Calculated properties

At the PET-MAD-S 1.6 (machine-learned potential) level, Ga1 N3 Sc1 Y1 (P3m1, No. 156) shows an elastic constant C44 of 84.25 GPa, a Poisson's ratio (Hill average) of 0.307, a longitudinal speed of sound in a polycrystal of 7.166 km/s, a transverse speed of sound in a polycrystal of 3.780 km/s and an elastic Debye temperature of 554.0 K.
At the TASK level, Ga2InN3 (I-4m2) shows a hole mass (harmonic mean over directions) of 0.332 m_e.
At the SCAN level, fcc Ru shows a density of states within about 0.4 eV of the Fermi level of 0.982 states/eV per atom.
At the GGA-PBEsol level, ordered Ga₀.₅In₀.₅N (P4̄m2, No. 115) shows a bulk modulus of 158 GPa.
According to GGA-PBE, As2 Pd2 Sr1 (I4/mmm, No. 139) has a density of states within about 0.2 eV of the Fermi level of 0.394 states/eV per atom.
At the GGA-PBE level, fluorite-type AuIn₂ shows a density of states within about 0.2 eV of the Fermi level of 0.350 states/eV per atom and a mean Fermi velocity of 11.69 10⁵ m/s.
At the GGA-PBEsol level, rhombohedral Sb (R3̄m, No. 166) shows a lattice constant a of 4.320 Å, a lattice constant c of 11.07 Å, a density of 6.782 g/cm³, a mean distance to the nearest neighbour of 2.926 Å, a shortest distance from Sb to its first shell of neighbours of 2.926 Å and a longest distance from Sb to its first shell of neighbours of 3.299 Å. Experiment gives Sb (R-3m) a = 4.31 Å (trigonal) and a density of 6.691 g/cm³ (trigonal, single crystal, 298 K).
At the GGA-PBEsol level, Ca1 Cl2 (Fm3̄m, No. 225) shows a Poisson's ratio (Hill average) of 0.347, a longitudinal speed of sound in a polycrystal of 5.037 km/s, a transverse speed of sound in a polycrystal of 2.440 km/s and an elastic Debye temperature of 282.2 K.
According to PET-MAD-S 1.6 (machine-learned potential), C1 N2 V2 W1 (P3m1, No. 156) has a shear modulus (Hill average) of 233.6 GPa, a Young's modulus (Hill average) of 557.4 GPa, an elastic constant C11 of 592.4 GPa, an elastic constant C12 of 162.0 GPa, an elastic constant C13 of 112.1 GPa and an elastic constant C33 of 778.9 GPa.
At the GGA-PBEsol level, Föppl-structure LiO (-1.5% (112̄0) biaxial strain) shows a lattice constant a of 3.095 Å, a lattice constant c of 7.445 Å, a density of 2.440 g/cm³, a mean distance to the nearest neighbour of 1.771 Å, a shortest distance from Li to its first shell of neighbours of 1.944 Å and a longest distance from Li to its first shell of neighbours of 2.117 Å. Experimentally, unstrained LiO (hexagonal, P63/mmc) has a density of 2.36 g/cm³. Experimentally, unstrained LiO (P63/mmc) has a = 3.164, c = 7.724 Å (diffraction).
According to EAM (force field), AgCuAl2 (R3m) (remark: doubtful: it relaxed to a cell whose proportions differ from the given one's by over 8%; without LO-TO splitting) has a top optical phonon of 286 cm-1.
According to GGA-PBEsol, In4P3As (I-42m) (on the lattice of In4P3Sb) has a mean distance to the nearest neighbour of 2.601 Å and a mean distance from the As site to its 4 nearest neighbours of 2.665 Å.